Calculated properties

We ran revPBE on ordered Hf₀.₅Zr₀.₅O₂ (Pc, no. 7) (at 4.5 GPa) and found that its calculated lowest direct band-gap energy E_dir is 3.918 eV. When YGaN2 (P3m1) is calculated with GW (G0W0 from PBEsol), the calculated lowest direct band-gap energy E_dir is 1.960 eV. When a 2D sheet of TiHf₂S₃Se₃ (+3% biaxial strain in its plane) is calculated with hybrid DFT (HSE06), the calculated lowest direct band-gap energy E_dir is 1.699 eV. Experimentally, Sn0.25Ge0.75S (Pnma) has a smallest direct gap of 1.43 eV (nanostructure, diffuse reflectance). When ordered Sn₀.₂₅Ge₀.₇₅S (Pm, no. 6) is calculated with DFT-PBE, the calculated lowest direct band-gap energy E_dir is 1.200 eV. We ran GW (G0W0 from PBEsol) on tetragonal NaBH₄ (P4₂/nmc, no. 137) (started as P-421c) and found that its calculated lowest direct band-gap energy E_dir is 9.117 eV. We ran revPBE on ordered Sn₀.₅Si₀.₅O₂ (F-43m, no. 216) (on the lattice of GeSiO4) and found that its calculated lowest direct band-gap energy E_dir is 4.992 eV. We ran HSE06@PBE on AlInO₃ (R-3c, no. 167) and found that its calculated lowest direct band-gap energy E_dir is 3.790 eV. When Sn₂RbSb₃O₁₂ (R-3, no. 148) is calculated with HSE06@PBE, the calculated lowest direct band-gap energy E_dir is 3.556 eV. When Ga₃InP₃As (Cm, no. 8) is calculated with GLLB-SC, the calculated lowest direct band-gap energy E_dir is 1.780 eV. As measured, unstrained ZnS (2H, P63mc) has a band gap of 3.91 eV (2 K, gap at Gamma). When wurtzite ZnS (-1% uniaxial strain along [11-20]) is calculated with HSE06@PBE, the calculated lowest direct band-gap energy E_dir is 3.434 eV. We ran B3LYP on ordered AlAs₀.₅Sb₀.₅ (P-4m2, no. 115) and found that its calculated lowest direct band-gap energy E_dir is 1.851 eV. When GeS (Pnma) is measured, the smallest direct gap is 1.6 eV (single crystal, room-temperature absorption). We ran HSE06@PBE on GeS (Cmcm, no. 63) and found that its calculated lowest direct band-gap energy E_dir is 1.433 eV.